Calculations on Mo at the As position in Co2AsO4Cl (space group P21/m) (1 in 4) with HISS yield a computed largest energy gap near the Fermi level of 2.516 eV, a computed ε(lowest unoccupied) − ε(highest occupied) of 2.394 eV, a net spin magnetisation per cell of 23 μ_B and a largest on-site spin moment of 2.688 μ_B. With HISS, we obtain for a neutral Ga-site vacancy (site 1 of 2) in ordered Sc0.375Ga0.25Al0.375N (space group P3m1) (64-atom cell) a computed largest energy gap near the Fermi level of 1.746 eV, a computed ε(lowest unoccupied) − ε(highest occupied) of 1.746 eV, a net spin magnetisation per cell of 3 μ_B and a largest on-site spin moment of 0.722 μ_B. With DD-r²SCANH, we obtain for Y3Sc3In2N8 (space group Pm) a computed largest energy gap near the Fermi level of 1.694 eV and a computed ε(lowest unoccupied) − ε(highest occupied) of 1.694 eV. With BEEF-vdW, we obtain for Ca substituting for Y (site 1 of 3) in Y3Sc2InN6 (space group C2) (1 in 9) a computed largest energy gap near the Fermi level of 1.000 eV and a computed ε(lowest unoccupied) − ε(highest occupied) of 0.000 eV. With HSE06 hybrid DFT, we obtain for a neutral S-site vacancy (site 4 of 4) in ordered Hg0.125Zn0.875S0.5Te0.5 (space group P3m1) (48-atom cell) a computed largest energy gap near the Fermi level of 0.635 eV and a computed ε(lowest unoccupied) − ε(highest occupied) of 0.635 eV. Calculations on C at the N position (site 6 of 8) in ZnN6 (space group C2) (2.08% C) with DFT (PBEsol) yield a computed largest energy gap near the Fermi level of 2.691 eV and a computed ε(lowest unoccupied) − ε(highest occupied) of 0.695 eV. Calculations on Ge2As2Te5 (space group P-3m1) with DFT-LDA yield a computed largest energy gap near the Fermi level of 0.283 eV and a computed ε(lowest unoccupied) − ε(highest occupied) of 0.283 eV. Calculations on La3CoGaS7 (space group P63) with B3PW91 yield a computed largest energy gap near the Fermi level of 2.154 eV, a computed ε(lowest unoccupied) − ε(highest occupied) of 2.154 eV and a largest on-site spin moment of 2.523 μ_B. With B3LYP, we obtain for cubic cadmium selenide (space group F-43m) a computed largest energy gap near the Fermi level of 1.554 eV and a computed ε(lowest unoccupied) − ε(highest occupied) of 1.554 eV. As measured, CdSe (F-43m) has a band gap of 1.7 eV (zincblende, 300 K). With HSE06 hybrid DFT, we obtain for ordered GaAs0.5Sb0.5 (space group Pmn21) a computed largest energy gap near the Fermi level of 0.655 eV and a computed ε(lowest unoccupied) − ε(highest occupied) of 0.655 eV. Experiment gives GaAs0.5Sb0.5 (alloy, F-43m) a band gap of 0.81 eV. With HSE06 hybrid DFT, we obtain for a neutral Se vacancy in SrLaAgSeTe2 (space group Cmcm) (36-atom cell) a computed largest energy gap near the Fermi level of 1.191 eV and a computed ε(lowest unoccupied) − ε(highest occupied) of 1.191 eV. With HSE06 hybrid DFT, we obtain for Ni at the Mg position in α-magnesium sesquicarbide (25% Ni) a computed largest energy gap near the Fermi level of 1.033 eV and a computed ε(lowest unoccupied) − ε(highest occupied) of 0.000 eV. Calculations on a neutral Se vacancy (site 2 of 3) in Sb6SSe3Te5 (space group P1) (30-atom cell) with optB86b-vdW yield a computed largest energy gap near the Fermi level of 0.258 eV and a computed ε(lowest unoccupied) − ε(highest occupied) of 0.258 eV. Calculations on Sn at the Hg position in Cu2HgSiS4 (space group Pmn21) (1 in 4) with DFT (PBEsol) yield a computed largest energy gap near the Fermi level of 0.729 eV and a computed ε(lowest unoccupied) − ε(highest occupied) of 0.729 eV. With HSE06 hybrid DFT, we obtain for Pd at the Cd position in stannite Cu2CdSnTe4 (1 in 4) a computed largest energy gap near the Fermi level of 0.345 eV and a computed ε(lowest unoccupied) − ε(highest occupied) of 0.000 eV. With HSE06 hybrid DFT, we obtain for Mn at the Cu position in Y3CuGeSe7 (space group P63) (1 in 4) a computed largest energy gap near the Fermi level of 1.301 eV, a computed ε(lowest unoccupied) − ε(highest occupied) of 0.224 eV, a net spin magnetisation per cell of 4 μ_B and a largest on-site spin moment of 4.457 μ_B. Calculations on a neutral Pb vacancy (site 5 of 5) in Pb5SnS5Se (space group Pm) (24-atom cell) with r²SCAN+rVV10 yield a computed largest energy gap near the Fermi level of 0.424 eV and a computed ε(lowest unoccupied) − ε(highest occupied) of 0.000 eV. Calculations on ordered Cd0.5Hg0.5S0.75Se0.25 (space group Pm) with HSE06 hybrid DFT yield a computed largest energy gap near the Fermi level of 0.893 eV and a computed ε(lowest unoccupied) − ε(highest occupied) of 0.893 eV. With DFT (PBEsol), we obtain for Bi at the Mg position in wurtzite-derived magnesium germanium nitride (25% Bi) a computed largest energy gap near the Fermi level of 1.089 eV and a computed ε(lowest unoccupied) − ε(highest occupied) of 0.000 eV. As measured, MgGeN2 (Pna21) has a band gap of 4.28 eV (film, optical transmittance). Calculations on Sn substituting for Ge in pyrite-type GeN2 (space group Pa-3) (1 in 8) with HSE06 hybrid DFT yield a computed largest energy gap near the Fermi level of 3.528 eV and a computed ε(lowest unoccupied) − ε(highest occupied) of 3.528 eV. With DD-PBE0, we obtain for wurtzite GaP (space group P63mc) a computed largest energy gap near the Fermi level of 1.935 eV and a computed ε(lowest unoccupied) − ε(highest occupied) of 1.935 eV. When GaP (P63mc) is measured, the band gap is 2.19 eV (nanostructure, film, 10 K, photoluminescence excitation). With mBEEF, we obtain for As at the N position (site 6 of 7) in Sc3In2Ga2N7 (space group R3m) (3.57% As) a computed largest energy gap near the Fermi level of 1.343 eV and a computed ε(lowest unoccupied) − ε(highest occupied) of 1.343 eV. Calculations on a neutral O-site vacancy (site 1 of 3) in a sheet of PdN2O6 (36-atom cell) with r2SCAN meta-GGA yield a computed largest energy gap near the Fermi level of 1.989 eV and a computed ε(lowest unoccupied) − ε(highest occupied) of 1.989 eV. Calculations on AgBC4N4 (silver tetracyanoborate) (space group P-43m) with LAK yield a computed largest energy gap near the Fermi level of 4.696 eV and a computed ε(lowest unoccupied) − ε(highest occupied) of 4.696 eV.